formula & space group & system & functional & remark & theoretical E$_g$ [eV] & expt. \\
\hline
Ba$_2$ReH$_7$ & No. 8 & +0.8% biaxial strain in the (001) plane & DFT (PBEsol) & - & 1.34 & - \\
ZnO & No. 160 & - & DFT (PBEsol) & - & 0.68 & ZnO (wurtzite, P63mc): band gap = 3.44 eV (single crystal, 10 K, photoluminescence) \\
ZrGaAl$_2$ & No. 139 & at 15 GPa & rVV10 & - & 0.00 & - \\
VCuSe$_2$ & No. 186 & - & PBEsol+DMFT & - & 0.00 & - \\
SrAu$_5$ & No. 191 & - & DFT (PBEsol) & - & 0.00 & - \\
MgZn$_4$S$_3$Te$_2$ & No. 160 & - & r2SCAN+SOC & - & 0.55 & - \\
SrMo$_2$Ge$_2$C & No. 123 & - & r2SCAN+SOC & - & 0.00 & - \\
LaIrZn & No. 187 & +0.8% uniaxial strain along [1-100] & HSE06 hybrid DFT & - & 0.00 & - \\
Ca2CoNi2 & C2/m & - & DFT (PBEsol) & not the ground state & 0.00 & - \\
Ba$_2$MgCl$_6$ & No. 189 & - & PBE0-1/3+SOC & - & 6.18 & - \\
Be$_2$SnGeP$_2$As$_2$ & No. 5 & - & HISS & - & 1.67 & - \\
Al4NSb3 & I-42m & +4.5% uniaxial strain along [110] & HSE06 hybrid DFT & - & 0.31 & - \\
Sr$_2$HfO$_4$ & No. 55 & +3% biaxial strain in the (001) plane & DFT (PBEsol) & - & 3.41 & - \\
Sr$_2$MgPbS$_4$ & No. 10 & - & DD-r2SCANH & - & 3.40 & - \\
HfTiO4 & P2/c & - & HSE06 hybrid DFT & - & 4.47 & HfTiO4 (orthorhombic, Pbcn): optical gap = 3.42 eV (nanostructure, nanocrystalline sputtered film, allowed indirect transition, optical transmission) \\
AlB$_2$P$_2$As & No. 44 & - & r2SCAN meta-GGA & - & 0.51 & - \\
Ta3Ti2 & I4/mmm & - & HSE06 hybrid DFT & - & 0.00 & - \\
fluorite-type LuH$_2$ & No. 225 & +4.5% shear strain between [001] and [110] & HISS & - & 0.00 & unstrained LuH2 (cubic fluorite, Fm-3m): band gap = 0 eV (metallic, no gap) \\
Al2Ga2SbAs3 & Pmm2 & - & TPSS & - & 0.61 & - \\
NiSi & Pmmn & on the lattice of NiAl & DFT (PBEsol) & - & 0.00 & unstrained NiSi (Pnma): band gap = 0 eV (a metal, no gap) \\
MnAu$_2$ & No. 139 & - & HSE06 hybrid DFT & - & 0.00 & - \\
Zn$_2$Pb$_2$Bi$_3$As & No. 5 & - & DFT (PBEsol) & - & 0.00 & - \\
Ba$_2$NbO$_4$ & No. 139 & - & DFT (PBEsol) & - & 0.00 & - \\
ZrRuFeSn & No. 216 & +2.4% uniaxial strain along [110], other dimensions held & r2SCAN meta-GGA & doubtful: the gap is so narrow that the bands may be crossed or inverted & 0.13 & - \\